Formula, Symmetry, Method, Remark, ω_max(Γ) [cm⁻¹], measured
Ta3Ni2, No. 139, MACE-MPA-0 (machine-learned potential), without LO-TO splitting, 161, -
Ni7Co, No. 166, SevenNet-0 (machine-learned potential), without LO-TO splitting, 272, -
ZrIr7, No. 225, PET-OMat-S (machine-learned potential), without LO-TO splitting, 217, -
Ta5VAu2, No. 115, MACE-MPA-0 (machine-learned potential), without LO-TO splitting, 129, -
Co2Pd8Ga, C2/m, PET-OMat-S (machine-learned potential), without LO-TO splitting, 217, -
Ta3Pt2Ni, No. 11, PBEsol, without LO-TO splitting, 243, -
La2Au3Al4Ge, No. 115, PET-OMat-S (machine-learned potential), without LO-TO splitting, 317, -
Li2ZnBr2I2, P1, PET-MAD-S 1.6 (machine-learned potential), without LO-TO splitting, 334, -
Ru3Ni3GeSi5, No. 99, PET-OMat-S (machine-learned potential), without LO-TO splitting, 407, -
L12 PtCo3, -, PET-OMat-S (machine-learned potential), without LO-TO splitting, 215, -
Zn3Se2Te, No. 119, Stillinger-Weber (force field), without LO-TO splitting, 324, -
LiCuBi2O2S2, No. 115, rev-vdW-DF2, without LO-TO splitting, 449, -
LiSbS, P21/m, LDA, without LO-TO splitting, 439, -
RbLi3Al4H4, No. 6, PET-OMAD-S (machine-learned potential), without LO-TO splitting, 1502, -
Ag5Cu4, No. 139, EAM (force field), without LO-TO splitting, 225, -
K2Mg2SbBi, No. 99, LDA, without LO-TO splitting, 268, -
C23H11F5Se2S2, No. 2, rVV10, without LO-TO splitting, 3177, -
V7Cu, No. 229, PBEsol, without LO-TO splitting, 309, -
Ta4WCr3N4, No. 38, MACE-MPA-0 (machine-learned potential), without LO-TO splitting, 487, -
Sn2ZrO4, No. 135, B3LYP, without LO-TO splitting, 641, -
AgCu7, No. 187, GFN1-xTB (tight binding), without LO-TO splitting, 236, -
Sr2RuPt3Si4, No. 115, PBEsol, without LO-TO splitting, 374, -
B4P3As, No. 121, GFN1-xTB (tight binding), without LO-TO splitting, 763, -
LiNbRuPb, No. 216, LDA, without LO-TO splitting, 400, -
Ag2Li2TiS4, No. 121, PET-OMat-S (machine-learned potential), without LO-TO splitting, 464, -
C2H6O6, P21/c, rVV10, without LO-TO splitting, 3006, "highest zone-centre phonon 3498 cm⁻¹ (295 K, polarized infrared reflectance)"
MgCd3Se3Te, Amm2, r2SCAN, without LO-TO splitting, 257, -
Li3MgRu4Zn4, No. 8, PBEsol, without LO-TO splitting, 525, -
Hf2TaWCr8, No. 115, MACE-MPA-0 (machine-learned potential), without LO-TO splitting, 291, -
Fe3Pt2Ni, No. 12, MACE-MPA-0 (machine-learned potential), without LO-TO splitting, 246, -
W2Co3Ag3, No. 38, EAM (force field), without LO-TO splitting, 233, -
Co2AgAl, No. 123, MACE-MPA-0 (machine-learned potential), without LO-TO splitting, 275, -